Simulation summary

According to PBEsol, Mg2Ga [R32, #155] has a volume of 20 Å³/atom. In the lab, Mg2Ga (P-62c) shows a volume of 20.15 Å³/atom (diffraction).
According to EAM (force field), Ti2Ni2Al [P4/mbm, #127] has a bulk modulus of 90 GPa.
According to r²SCAN, a magnesium dopant on an indium site in Sc3PtAu2In3 [P31m, #157] (1 in 9) has a substitution energy of 0.4 eV.
According to PET-OMat-S (machine-learned potential), Cd4MgZn3S2Te6 [Cm, #8] has a volume of 31 Å³/atom.
According to WC, Mg3La2Zn3 [R3m, #160] (remark: doubtful: it includes the strain energy of another functional's geometry) has a formation energy of -0.2 eV/atom.
At the MACE-MPA-0 (machine-learned potential) level, Fe2CoPd3Ni2 [R3m, #160] shows a shear modulus (Hill average) of 66.21 GPa, a Young's modulus (Hill average) of 175.8 GPa, an elastic constant C11 of 274.1 GPa, an elastic constant C12 of 126.0 GPa, an elastic constant C13 of 106.8 GPa and an elastic constant C33 of 305.2 GPa.
According to r2SCAN+D4, a bismuth dopant on a tellurium site (next to 4 Cd) in Cd4HgZnTe6 [R3, #146] (1 in 12) (remark: doubtful: the moment doesn't fit the electron count, so bands are partly filled on this k-mesh) has a net spin moment of the cell of 0.550 μB and a largest spin moment on one atom of 0.135 μB.
At the r2SCAN+rVV10 level, a neutral missing sulfur atom (site 1 of 3) in TaMoS3Se [P-3m1, #164] (36-atom cell) shows a mean outward shift of the defect site's first shell of neighbours of 0.034 Å and a largest shift of a host atom of 0.139 Å.
According to AM05, a zinc dopant on an indium site in Sr2MgIn2 [P4/mbm, #127] (1 in 12) (remark: doubtful: it includes the strain energy of another functional's geometry) has a substitution energy of 0.9 eV.
At the HSE06 level, a (110)-oriented HfFeB4 surface [Cmmm, #65] (11.1 Å film) shows a density of states within about 0.2 eV of the Fermi level of 0.272 states/eV per atom.
According to EV93, a nanosheet of SnGeS2Se2 [P2_1/m, #11] (2 layers) has an electron affinity of 4.8 eV.
At the mTASK level, a neutral missing calcium atom in monazite-type calcium selenate (24-atom cell) shows a net spin moment of the cell of 2 μB and a largest spin moment on one atom of 0.583 μB.